crystal & space group & case & experimental value & theory & remark & result \\
\hline
strontium titanium trioxide & #160 & - & SrTiO3 (Pm-3m): band gap 3.2 eV (powder, photoelectrochemical photocurrent spectrum) & DFT (LDA) & - & computed energy gap 1.9 eV \\
cubic perovskite lead metastannate & #221 & - & - & DFT (r2SCAN) & - & Poisson's ratio (Voigt–Reuss–Hill average) 0.274; polycrystalline longitudinal elastic wave velocity v_l 5.732 km s⁻¹; polycrystalline transverse sound velocity 3.200 km s⁻¹; elastic-constant Debye temperature T_D 446.1 K \\
Ir2 Ni1 Si6 & #139 & - & - & PET-OMat-S (machine-learned potential) & - & average volume per atom 15 A^3/atom \\
boron monophosphide & #187 & - & BP (F-43m): volume 11.68 Å³/atom (diffraction) & rev-vdW-DF2 & - & average volume per atom 16 A^3/atom \\
Nb5V2C3N4 & Imm2 & +2.4% biaxial strain in the (001) plane & - & DFT-PBEsol & - & average volume per atom 10 A^3/atom \\
BaSrNiO3 & Imm2 & at 3 GPa & - & DFT-PBEsol & - & total magnetic moment per atom 0.0 μ_B/atom \\
Ni1 Pd1 & #166 & - & - & DFT-PBE & - & DOS near E_F (about ±0.2 eV) 1.599 states/eV per atom; Fermi-surface average of v_F 2.829 10⁵ m/s; spin polarization P close to the Fermi level -77.69 %; maximum site-projected spin moment 0.857 μ_B \\
C1 O1 Sc2 & #166 & - & - & DFT (r2SCAN) & - & average volume per atom 12 A^3/atom \\
N3 Nb2 Ta1 & #8 & under biaxial strain of -0.8% in the (001) plane & - & DFT (r2SCAN) & - & maximum first-shell bond length around niobium 2.255 angstrom; strain component in the direction normal to (001) 0.477 % \\
Bi1 Cs1 P2 Se6 & #4 & - & - & PET-OMat-S (machine-learned potential) & without LO-TO splitting & highest phonon wavenumber at q = 0 (without LO–TO splitting) 486 cm⁻¹ \\
SnGe4Si & P3m1 & - & - & DFT (r2SCAN) & - & minimum optical phonon frequency ω_min at the Γ point (imaginary modes negative) 49.42 cm⁻¹ \\
molybdenum(IV) selenide & - & 2D sheet, +1.2% in-plane uniaxial strain perpendicular to the shortest lattice vector & - & GFN1-xTB (tight binding) & without LO-TO splitting & highest phonon wavenumber at q = 0 (without LO–TO splitting) 300 cm⁻¹ \\
zinc-blende SiGe & F-43m & - & - & DFT (r2SCAN) & - & computed minimum direct band gap 2.133 eV \\
Na3AuO3 & P42/mnm & - & - & SevenNet-l3i5 (machine-learned potential) & - & heat of formation -1.1 eV atom⁻¹ \\
ordered Ba₀.₂₅Ca₀.₇₅O & #12 & - & - & DFT-PBE & - & hole effective mass m_h* harmonically averaged over directions 0.979 mₑ \\
Co1 O4 Si1 Zn1 & #74 & - & - & DFT (LDA) & doubtful: it includes the strain energy of another functional's geometry & heat of formation -1.9 eV atom⁻¹ \\
wurtzite AlSb & P63mc & +1.5% biaxial strain in the (0001) plane & - & DFT (LDA) & - & strain component in the direction normal to (0001) -0.717 % \\
B2 iron monoaluminide & - & - & Young's modulus 259 GPa (B2) & EAM (force field) & - & G_H 38.48 GPa; Hill Young's modulus E_H 99.44 GPa; second-order elastic constant C11 103.9 GPa; second-order elastic constant C12 67.58 GPa; second-order elastic constant C44 63.33 GPa \\
As1 Ga1 In1 Sb1 & #25 & under biaxial strain of +1.6% in the (100) plane & - & PET-OMat-S (machine-learned potential) & - & average volume per atom 30 A^3/atom \\
Ag2 Br2 I1 Na1 & #156 & - & - & DFT-PBEsol & - & minimum optical phonon frequency ω_min at the Γ point (imaginary modes negative) 33.50 cm⁻¹ \\
thortveitite-type magnesium diarsenate & - & - & highest zone-centre phonon 1006 cm⁻¹ (powder, highest infrared absorption maximum) & PET-OMat-S (machine-learned potential) & without LO-TO splitting & highest phonon wavenumber at q = 0 (without LO–TO splitting) 948 cm⁻¹ \\
Al3 Cd1 Ga1 O8 Zn1 & #160 & - & - & AM05 & doubtful: it includes the strain energy of another functional's geometry & heat of formation -2.3 eV atom⁻¹ \\
C2 Mg1 Nb1 & #123 & - & - & MACE-MPA-0 (machine-learned potential) & - & G_H 102.7 GPa; Hill Young's modulus E_H 264.6 GPa; second-order elastic constant C11 357.2 GPa; second-order elastic constant C12 159.4 GPa; second-order elastic constant C13 106.7 GPa; second-order elastic constant C33 416.3 GPa \\
Co3NiHf4 & Im-3m & - & - & PET-OMat-S (machine-learned potential) & - & minimum optical phonon frequency ω_min at the Γ point (imaginary modes negative) 22.64 cm⁻¹ \\